MoZrMg2N4 (P2/m, No. 10)
functional: MS-PBEl
theoretical bandgap energy: 0.00 eV

orthorhombic Ta3N5
functional: PET-OMAD-S (machine-learned potential)
atomic volume: 12.7 Å3/atom
expt.: volume 12.82 Å³/atom (diffraction)

LN-type TiZnO3
functional: B1WC
theoretical Eg (direct): 4.455 eV
expt.: TiZnO3 (R-3): band gap 3.06 eV

Au4Ag2Bi3 (C2/m), on the lattice of Au4Ag2In3
functional: PET-OMAD-S (machine-learned potential)
bulk modulus K: 145 GPa

Al2In2NAs3 (P3m1, No. 156), keeping the In2Ga2NAs3 lattice
functional: PBEsol
D(E) averaged from about 0.2 eV below to about 0.2 eV above EF: 0.114 states/eV per atom

Mg7Se5Te2 (R3m), +2% uniaxial strain along [11-20]
functional: r²SCAN
atomic volume: 28.4 Å3/atom

SnCsSb (P63mc, No. 186)
functional: TPSS
formation energy per atom: -0.36 eV/atom

Al5Ag (P-3m1, No. 164)
functional: r²SCAN
D(E) averaged from about 0.2 eV below to about 0.2 eV above EF: 0.360 states/eV per atom

Cu2InLaTe4 (P2/m, No. 10), keeping the YInCu2Te4 lattice
functional: HSE06
theoretical bandgap energy: 0.50 eV

SnIn2Pt6Sb (P-6m2, No. 187)
functional: SevenNet-0 (machine-learned potential)
elastic stiffness c11: 151.5 GPa
elastic stiffness c12: 163.6 GPa
elastic stiffness c13: 112.8 GPa
elastic stiffness c33: 264.5 GPa
elastic stiffness c44: 13.62 GPa

GaInP2 (P3m1, No. 156), (0001)-plane biaxial strain: +1.5%, cell clamped out of plane
functional: r²SCAN
average nearest-neighbor distance ⟨dNN⟩: 2.433 Å
minimum distance from In to its nearest neighbors: 2.524 Å
longest In bond length in the first coordination shell: 2.572 Å

CdO (Fm-3m, No. 225), +1.6% (001) biaxial strain
functional: optB88-vdW
D(E) averaged from about 0.2 eV below to about 0.2 eV above EF: 0.194 states/eV per atom
average vF: 2.172 10⁵ m/s